{"compound": "Ni31Si12", "space_group": "P321", "method": "HSEsol", "elastic constant C33 [GPa]": 327, "elastic constant C44 [GPa]": 68.8, "elastic constant C66 [GPa]": 76.0}
{"compound": "O'3-NaNiO2", "space_group": "C2/m", "method": "r²SCAN+U", "elastic constant C33 [GPa]": 215, "elastic constant C44 [GPa]": 72.3, "elastic constant C66 [GPa]": 87.4}
{"compound": "hcp elemental erbium", "method": "RPBE", "elastic constant C33 [GPa]": 83.1, "elastic constant C44 [GPa]": 27.4, "elastic constant C66 [GPa]": 27.5, "experimental value": "C33 85.54 GPa (hexagonal, single crystal, 298 K), C44 27.53 GPa (hcp, 300 K)"}
{"compound": "chalcopyrite zinc germanium diphosphide", "space_group": "I-42d, no. 122", "method": "DFT (PBEsol)", "elastic constant C33 [GPa]": 130, "elastic constant C44 [GPa]": 66.2, "elastic constant C66 [GPa]": 65.6}
{"compound": "C54 TiSi2", "space_group": "Fddd", "method": "optB86b-vdW", "elastic constant C33 [GPa]": 400, "elastic constant C44 [GPa]": 72.0, "elastic constant C66 [GPa]": 115}
{"compound": "half-Heusler ZrCoSb", "space_group": "F-43m", "method": "BEEF-vdW", "elastic constant C33 [GPa]": 259, "elastic constant C44 [GPa]": 66.1, "elastic constant C66 [GPa]": 66.1}
{"compound": "rock salt silver monochloride", "space_group": "Fm-3m, no. 225", "method": "HSEsol", "elastic constant C33 [GPa]": 73.6, "elastic constant C44 [GPa]": 6.8, "elastic constant C66 [GPa]": 6.8, "experimental value": "C44 6.2 GPa (295 K)"}
{"compound": "rhombohedral tetraboron carbide", "method": "LAK", "elastic constant C33 [GPa]": 558, "elastic constant C44 [GPa]": 163, "elastic constant C66 [GPa]": 216}
{"compound": "brucite MDH", "method": "BLYP", "elastic constant C33 [GPa]": 16.8, "elastic constant C44 [GPa]": 11.5, "elastic constant C66 [GPa]": 49.7, "experimental value": "C33 46.3 GPa (brucite, trigonal, single crystal, 300 K, Brillouin scattering), C44 21.7 GPa (brucite, trigonal, single crystal, 300 K, Brillouin scattering)"}
{"compound": "Ca3Cr2Si3O12", "space_group": "Ia-3d", "method": "BLYP", "elastic constant C33 [GPa]": 265, "elastic constant C44 [GPa]": 76.5, "elastic constant C66 [GPa]": 76.5, "experimental value": "C44 84 GPa (uvarovite, garnet, single crystal, 298 K)"}
{"compound": "antifluorite Mg2Ge", "space_group": "Fm-3m", "method": "MS2", "elastic constant C33 [GPa]": 119, "elastic constant C44 [GPa]": 46.9, "elastic constant C66 [GPa]": 46.9, "experimental value": "C44 46.5 GPa"}
{"compound": "zircon-type holmium(III) phosphate", "method": "PBE+D3", "elastic constant C33 [GPa]": 365, "elastic constant C44 [GPa]": 76.0, "elastic constant C66 [GPa]": 18.4}
{"compound": "fcc strontium", "method": "rVV10", "elastic constant C33 [GPa]": 15.9, "elastic constant C44 [GPa]": 15.3, "elastic constant C66 [GPa]": 15.3, "experimental value": "C44 9.9 GPa (from measured phonon spectra)"}
{"compound": "fayalite (iron(II) orthosilicate)", "method": "PBE+U", "elastic constant C33 [GPa]": 234, "elastic constant C44 [GPa]": 25.9, "elastic constant C66 [GPa]": 8.4}
{"compound": "orthorhombic cobalt monophosphide", "method": "DFT (LDA)", "elastic constant C33 [GPa]": 375, "elastic constant C44 [GPa]": 133, "elastic constant C66 [GPa]": 138}
{"compound": "orthorhombic perovskite scandium orthoaluminate", "method": "AM05", "elastic constant C33 [GPa]": 388, "elastic constant C44 [GPa]": 116, "elastic constant C66 [GPa]": 155}